With PBE, we obtain for BaSnZr2O6 (Pmm2) a CBM effective mass of 0.80 m_e.
Calculations on In2AlSb3 (P3m1, trigonal) with HSE06@PBE yield a calculated energy gap of 0.80 eV.
With r2SCAN, we obtain for MoSeTe (P-6m2, hexagonal) a harmonic average of the effective mass of holes over crystal directions of 0.987 m_e.
Calculations on cubic double perovskite Ba2YNbO6 ((001) biaxial strain, ε∥ = +1.5%, ε⊥ = 0) with PBEsol yield a calculated min. direct gap of 2.916 eV. In experiments on unstrained Ba2YNbO6 (Fm-3m), the band gap is 3.8 eV (powder, diffuse reflectance).
With r2SCAN, we obtain for HfTi2VS8 (Pmmm, orthorhombic) ((100) biaxial strain, ε = +2%) a net spin moment of 0.08 μ_B/atom.
With PET-OMat-S (machine-learned potential), we obtain for Pb6S3SeTe2 (P2/m, monoclinic) ((001) biaxial strain, ε∥ = +3%, ε⊥ = 0) an energy difference ΔE with respect to the unstrained lattice of 16.10 meV/atom and a mean in-plane stress σ∥ (positive = tensile) of 2.614 GPa.
With PBE, we obtain for CsLi3S2 (P-3m1) a CBM effective mass of 0.44 m_e.
With HSE06, we obtain for VSn2S6 (P-3m1) (+3% uniaxial strain along [0001], other dimensions held) a maximum local spin moment of 1.195 Bohr magnetons.
With PET-MAD-S 1.6 (machine-learned potential), we obtain for Hf3ZrN4 (Cmmm) (at 6 GPa) an average volume per atom of 11.5 Å³ per atom.
Calculations on Be3Zn3S4Se2 (Cm, monoclinic) (uniaxial [001] strain of +1%) with GLLB-SC yield a harmonic average of the effective mass of holes over crystal directions of 0.458 m_e.
With PBE+U, we obtain for Ni2ZnP2O8 (Fddd) an average volume per atom of 11.4 Å³ per atom.
With PBEsol, we obtain for TaNbC2 (Pmm2, orthorhombic) a DOS within ~0.2 eV of EF of 0.808 states/eV per atom, a ⟨vF⟩ of 3.543 10⁵ m/s, a Hill-averaged shear modulus GH of 126.6 GPa, a Young's modulus (Voigt–Reuss–Hill average) of 332.9 GPa, a Poisson's ratio (Voigt–Reuss–Hill average) of 0.315 and a longitudinal wave velocity of the polycrystalline aggregate of 6.550 km s⁻¹.
Calculations on CoPdSi2 (P4/mmm, tetragonal) with PET-OMat-S (machine-learned potential) (remark: without LO-TO splitting) yield a maximum zone-center phonon frequency (no LO-TO splitting) of 378 cm⁻¹.
Calculations on InAl2BAs4 (R3m) with PET-MAD-S 1.6 (machine-learned potential) yield an average volume per atom of 21.9 Å³ per atom.
Calculations on Sc2LaAlO6 (R3, rhombohedral) with SevenNet-0 (machine-learned potential) yield a K0 of 161 GPa.
Calculations on PdCrO2 (C2/m) (+3% uniaxial strain along [010]) with r2SCAN yield a DOS within ~0.4 eV of EF of 0.148 states/eV per atom and a maximum local spin moment of 2.255 Bohr magnetons. In experiments on PdCrO2 (R-3m), the ordered moment is 2.2 μB (for Cr, at 2 K, by neutron diffraction, on a single crystal).